Computed values

MgCuAs (P4/nmm, No. 129) / r²SCAN / atomic volume 17.5 Å³ per atom [experiment: MgCuAs (Pnma): volume 16.40 Å³/atom (diffraction)]
ZnSiN2 (I-42d) / r²SCANh / magnetic moment 0.00 μ_B/atom
FeCrO3 (R-3) / r²SCAN+U / E_AFM − EFM at the same geometry -155.5 meV per magnetic atom / change in ferromagnetic stabilization energy per 1% increase in volume 5.76 meV per magnetic atom / volume change on going from antiparallel to parallel spin order 1.59 % / ratio of magnetic moment magnitudes, parallel to antiparallel spin order 1.03 / absolute change in the FM–AFM energy difference for a 1% volume increase 5.76 meV per magnetic atom / absolute volumetric strain at which the two magnetic states would have equal energy 24.9 %
NdScO3 (Cmcm, No. 63) / r²SCAN / ΔEf -3.73 eV per atom
CsNaCrO4 (P3) / r²SCAN / magnetic moment 0.00 μ_B/atom
Na2CdH4 (Ama2) / r²SCAN / magnetic moment 0.00 μ_B/atom
Ti2MoZn (Fm-3m, No. 225) / PBEsol with the coupling to phonons / electronic specific heat coefficient γ 22.27 mJ/(mol K²)
CsGaCrF6 (P4_1, No. 76) / r²SCAN+rVV10 / ΔEf -2.96 eV per atom
CoSbS (P2_13, No. 198), gap: own, wavelength: 589, thickness: 500 / r²SCAN / Δn(589 nm) 0.000
Na2Ca3V2F12 (C2/m) / r²SCAN+U / maximum atomic magnetic moment μ_max 2.21 Bohr magnetons / volume magnetization μ0M 0.00 T / energy advantage of parallel spin alignment over the best alternative arrangement -73.5 meV per magnetic atom
TaMo2B2 (P4/mbm) / r²SCAN / ΔEf -0.50 eV per atom
Mn3SeS2 (Cmcm, No. 63) / r²SCAN / magnetic moment 0.00 μ_B/atom
NaMnCrF6 (R3, No. 146) / PBE / magnetic moment 0.89 μ_B/atom [experiment: NaMnCrF6 (phase not stated): saturation moment per atom 0.67 μB (4.2 K)]
Al17Mo4S32 (P-4m2, No. 115) / r²SCAN / atomic volume 18.4 Å³ per atom
YAuTe2 (C2/m) / a learned potential, which relaxed it where DFT didn't / volume of the structure optimised with an ML potential alone 29.58 Å³ per atom / formation energy of the structure optimised solely with a machine-learnt potential -0.923 eV per atom / distance to the convex hull for the structure optimised solely with a machine-learnt potential 138 meV per atom
LaPtSb (F-43m, No. 216) / r²SCAN+rVV10 / elastic shear modulus 30 GPa / Young's modulus of elasticity 82 GPa
BaHgO2 (R-3m, No. 166) / PBE / magnetic moment 0.00 μ_B/atom
LiCaN (Pnma, No. 62) / HSE06 / calculated electronic band gap 2.44 eV
PtBe (P6_3/mmc, No. 194) / r²SCAN / ΔEf -0.58 eV per atom
Tl2Cd3Se4 (Pnma, No. 62) / r²SCAN+rVV10 / atomic volume 28.3 Å³ per atom
Na2CuAlAs2 (P-4m2, No. 115) / DD-r²SCANH with spin-orbit coupling / calculated electronic band gap 1.08 eV
Y2O2(SO4) (C2/c, No. 15) / r²SCAN / ρ 4.79 g cm⁻³ / energy above the convex hull of competing phases -56 meV per atom / E_coh 6.09 eV per atom
NaAlS2 (P4_32_12, No. 96) / r²SCAN / magnetic moment 0.00 μ_B/atom
Sr3Pt17Au5 (R-3m, No. 166) / r²SCAN / ρ 16.27 g cm⁻³ / energy above the convex hull of competing phases 66 meV per atom / E_coh 5.13 eV per atom / total DOS at the Fermi energy 0.56 per eV per atom
RbBiFe2O5 (P2/c, No. 13) / r²SCAN+U / ΔEf -1.66 eV per atom
NiCoF4 (I4_1md, No. 109) / a study of an altermagnet's splitting in HSE06 (with r²SCAN+U's k-mesh correction) (remark: from a coarse k-mesh) / average altermagnetic spin splitting (HSE06) 0.027 eV
LuTeF7 (P-1) / r²SCAN+D4 / ρ 5.68 g cm⁻³
Mg4CoNi3Si4 (Pm, No. 6) / r²SCAN / ΔEf -0.38 eV per atom
CsTaN2 (I-42d, No. 122) / HSEsol / calculated electronic band gap 3.23 eV [experiment: CsTaN2 (Fd-3m): band gap 2.2 eV (powder, diffuse reflectance)]
Na3Ti4O9 (C2/m, No. 12) / r²SCAN / atomic volume 10.9 Å³ per atom
(PCl3)(P4O9) (R3m, No. 160) / r²SCAN+D4 / atomic volume 18.7 Å³ per atom
Sr2Cu3O4Br2 (I4/mmm) / r²SCAN+rVV10 / maximum atomic magnetic moment μ_max 0.66 Bohr magnetons